First-principles data

crystal & symmetry & case & functional & remark & result & expt. \\
\hline
delafossite LaCuO2 & - & Mo at the Cu position, 1 in 8 & r²SCAN+rVV10 & - & theoretical maximum bandgap in the neighbourhood of the Fermi energy 0.888 eV; theoretical HOMO-LUMO gap 0.888 eV & - \\
CsRbPdSe2 & #44 & (010) surface, 15.2 Å film & HSE & - & theoretical direct gap E_g,dir 1.827 eV & - \\
L12 TaRh3 & Pm-3m & - & WC & - & electronic DOS in a window of about ±0.4 eV centered on the Fermi energy 0.627 states/eV per atom & - \\
NbPd9Ag2 & P4/mmm & neutral Pd-on-Ag antisite, 24-atom cell & HSE & - & electronic DOS in a window of about ±0.4 eV centered on the Fermi energy 0.546 states/eV per atom & - \\
Fe3Ni3Pt & I4mm & - & r²SCAN & - & magnetization M 1.62 Bohr magnetons per atom & - \\
In3Te & Pnma & (001) surface, 9.7 Å film & PET-OMAD-S (machine-learned potential) & - & surface energy γ 0.29 J m⁻² & - \\
KLaHfZrO6 & #8 & - & GGA-PBEsol & - & atomic volume 18.6 Å³/atom & - \\
FeIr2 & #12 & (001) surface, 12.1 Å film & HSE12s & not the ground state; doubtful & workfunction 5.03 eV & - \\
Sn3Ge2S2Se8 & Cm & - & sX-LDA & - & theoretical direct gap E_g,dir 0.681 eV & - \\
VPd2NiGe2 & #115 & neutral Pd-on-vanadium antisite, 24-atom cell, from the pure elements & optPBE-vdW & doubtful: it includes the strain energy of another functional's geometry & defect formation energy -1.17 eV & - \\
Y3RuAl3Sn2 & #189 & (10-10) surface, 6.2 Å film & GGA-PBEsol & - & workfunction 3.72 eV & - \\
ordered Hf0.2Ti0.8C & #87 & (001) surface, 8.7 Å film & HSE & doubtful & workfunction 4.31 eV & - \\
V2Ru & #63 & (001) surface, 4.2 Å film & r²SCAN & - & ⟨d_NN⟩ 2.459 angstrom; film thickness measured between the outermost atomic centers 2.115 angstrom; minimum interatomic distance 2.439 angstrom & - \\
Sr2Ni4GeSi & #164 & - & r²SCAN & - & theoretical band gap 0.00 eV & - \\
barium zirconate & #167 & (10-10) surface, 6.8 Å film & HSE & - & theoretical direct gap E_g,dir 5.224 eV & bulk BaZrO3 (cubic perovskite, Pm-3m): smallest direct gap = 4.89 eV (UV-visible transmittance) \\
TaVSi & #62 & (001) surface, 3.9 Å film & HSE12s & - & theoretical band gap 0.00 eV & - \\
TiHf2TaSe8 & #12 & - & rev-vdW-DF2 & - & atomic volume 23.2 Å³/atom & - \\
ordered Hf0.25Zr0.75O2 & #121 & Ta at the Zr position (site 2 of 2), 1 in 12 & PET-OMat-S (machine-learned potential) & - & ΔE_sub 1.86 eV & - \\
VSnS2Se2 & #6 & two-dimensional (2D) nanosheet, 2 layers & DFT-LDA & - & electronic DOS in a window of about ±0.2 eV centered on the Fermi energy 0.509 states/eV per atom; largest atomic spin magnetic moment 0.805 μ_B & - \\
potassium hexahydridosilicate & #225 & neutral Si vacancy defect, 36-atom cell, from the pure elements & revTPSS & doubtful: it includes the strain energy of another functional's geometry & defect formation energy 2.14 eV & - \\
AuAsTe & Pca21 & - & rVV10 & - & formation energy from the elements -0.01 eV per atom & - \\
TaMoS4 & #160 & neutral H interstitial, 24-atom cell, from the pure elements & vdW-DF-C09 & doubtful: it includes the strain energy of another functional's geometry & defect formation energy -0.67 eV & - \\
InGa4As2Sb3 & #8 & - & r²SCAN0 & - & theoretical maximum bandgap in the neighbourhood of the Fermi energy 1.348 eV; theoretical HOMO-LUMO gap 1.348 eV & - \\
LaIr3Pt2 & #191 & K at the La position, 1 in 6 & r²SCAN & - & electronic DOS in a window of about ±0.4 eV centered on the Fermi energy 0.815 states/eV per atom & - \\
Pt7Au2 & #162 & - & GGA-PBEsol & - & lowest optical phonon frequency at Γ (imaginary shown as negative) 66.81 cm⁻¹ & - \\
Ti6CoNi2Pd3 & #65 & - & HSE12 & - & theoretical band gap 0.00 eV & - \\
cobalt(II) bromide & #164 & - & vdW-DF-cx+U+SOC & - & largest atomic spin magnetic moment 2.638 μ_B; largest magnitude of the atomic orbital moment μ_L 0.153 μ_B & ordered moment = 2.8 μB (hexagonal, for Co, neutron diffraction) \\
2H-silicon carbide & - & Au at the Si position, 6.25% Au & WC & doubtful: the moment doesn't fit the electron count, so bands are partly filled on this k-mesh & theoretical maximum bandgap in the neighbourhood of the Fermi energy 1.488 eV; theoretical HOMO-LUMO gap 0.000 eV & undoped SiC (2H, P63mc): band gap = 3.2 eV \\
Y5PtTe4 & #139 & (110) surface, 6.0 Å film & BEEF-vdW & - & workfunction 3.53 eV & - \\
Hf3S4Te2 & #156 & Nb at the Hf position (site 2 of 3), 1 in 12 & r²SCAN+D3(BJ)-ATM & - & ΔE_sub 2.59 eV & - \\
Hf3TiS5Se3 & #8 & two-dimensional (2D) nanosheet, 1 layer & r²SCAN+D3(BJ) & doubtful: it includes the strain energy of another functional's geometry & formation energy from the elements -1.59 eV per atom & - \\
Mg2Cd3S3Se2 & #44 & (100) surface, 8.3 Å film & r²SCAN & - & theoretical band gap 2.33 eV & - \\